gallium antimonide-I, -2% biaxial strain parallel to (001) by DFT-PBE (remark: without LO-TO splitting) -> highest optical phonon frequency at Γ 217 cm⁻¹ [lab value: unstrained GaSb (zinc blende, F-43m): highest zone-centre phonon = 225.6 cm⁻¹ (Raman scattering)]
TaCoCu [Cmcm] by PET-OMat-S (machine-learned potential) -> formation energy -0.01 eV per atom
As2GaN4Sb5 [P31m, trigonal] by DFT-PBEsol -> formation energy 0.35 eV per atom
LiBiMoO6 [Imma] by PET-MAD-S 1.6+D3(BJ) (machine-learned potential) -> lowest zone-center optical phonon frequency (negative if imaginary) -344.3 cm⁻¹
rocksalt lead telluride [Fm-3m, cubic], biaxially strained by +1% in the (001) plane, cell otherwise fixed by DFT (LDA) -> E_strain 2.720 meV/atom, mean biaxial stress (tension positive) 1.327 GPa
ordered Ta0.25Nb1.75CN [C2, monoclinic], +1.6% biaxial strain parallel to (001) by MACE-MPA-0 (machine-learned potential) -> atomic volume 11.4 Å³ per atom
beta-diniobium nitride [P-31m, trigonal], +2.4% biaxial strain parallel to (0001) by DFT-PBEsol -> atomic volume 13.6 Å³ per atom
ordered Ga0.2Al0.8Sb [R3m, rhombohedral] by TPSS -> computed smallest valence-to-conduction band gap at the same k-point 0.808 eV [lab value: Ga0.2Al0.8Sb (alloy, F-43m): band gap = 1.49 eV (300 K, cast ingot, p-type 8.6e17 to 2.8e18 cm-3, optical)]
Cu2S4TiZn [I-42m, tetragonal] by DFT-PBEsol -> computed smallest valence-to-conduction band gap at the same k-point 0.809 eV
Hf2ZrTi2N5 [R3m], +0.75% biaxial strain in the (0001) plane by DFT (LDA) -> density of electronic states g(E) within roughly 0.2 eV on either side of the Fermi level 0.340 states/eV per atom, E_strain 1.837 meV/atom, mean biaxial stress (tension positive) 3.827 GPa
gallium oxide [R3m, rhombohedral] by HSEsol -> computed bandgap energy 3.62 eV [lab value: Ga2O3 (β, C2/m): band gap = 4.8 eV (298 K)]
ordered Ge0.5Si0.5O2 [C2, monoclinic], +2.4% biaxial strain parallel to (001) by PBE0@PBE -> computed smallest valence-to-conduction band gap at the same k-point 7.021 eV